According to DFT-PBEsol, MgNiF4 [Cmmm] has a K0 of 112 GPa.
According to DFT (LDA), cubic SnPdAuIn [#216] has a ΔHf of -0.05 eV atom⁻¹.
According to DFT-PBEsol, monoclinic Co₄V₂TiZrSi₄ [#6] has a D(E) averaged from about 0.4 eV below to about 0.4 eV above EF of 0.815 states/eV per atom.
According to DFT-PBE, cubic perovskite AlYO₃ has a CBM effective mass of 0.47 m_e.
According to DFT-r2SCAN, Ge3SiO8 [P2] has a unit-cell parameter a of 4.256 Å, a b of 5.260 Å, a lattice parameter c of 4.706 Å, a D_calc of 5.896 g cm⁻³, an average nearest-neighbor distance ⟨dNN⟩ of 1.821 Å and a cell angle beta (conventional cell) of 90.62 °.
According to PBE+U, Cr2SeO4F2 [C2/c] has a highest spin magnetic moment among all atomic sites of 3.750 μ_B.
According to rev-vdW-DF2, orthorhombic GeS [Pnma] (+3.6% biaxial strain in the (100) plane, other dimensions held) (remark: without LO-TO splitting) has a highest-frequency Γ mode without LO–TO splitting of 320 cm^-1.
At the PET-OMAD-S+D3(BJ) (machine-learned potential) level, orthorhombic Ag2SO4 [Fddd] (-2% biaxial strain in the (100) plane) shows a cell volume per atom of 12.9 Å^3/atom. As measured, unstrained Ag2SO4 (Fddd) has a volume of 13.40 Å³/atom (diffraction).
At the DFT-PBEsol level, GeBi2SeTe3 [Imm2] shows a lowest Γ-point phonon frequency excluding acoustic modes (imaginary reported as negative) of -57.23 cm^-1.
According to DFT-PBE, cubic AlCu₂Mo [#216] (using the NiCu₂Al cell parameters) has an average nearest-neighbor distance ⟨dNN⟩ of 2.509 Å and a mean distance d_avg of the 8 nearest atoms from the Mo site of 2.509 Å.
At the MS2 level, hcp Ru [P63/mmc] shows a D(E) averaged from about 0.2 eV below to about 0.2 eV above EF of 0.786 states/eV per atom.
At the DFT (LDA) level, monoclinic Se [#12] (remark: doubtful: it includes the strain energy of another functional's geometry) shows an energy per atom referenced to the P3221 structure of 73.99 meV/atom.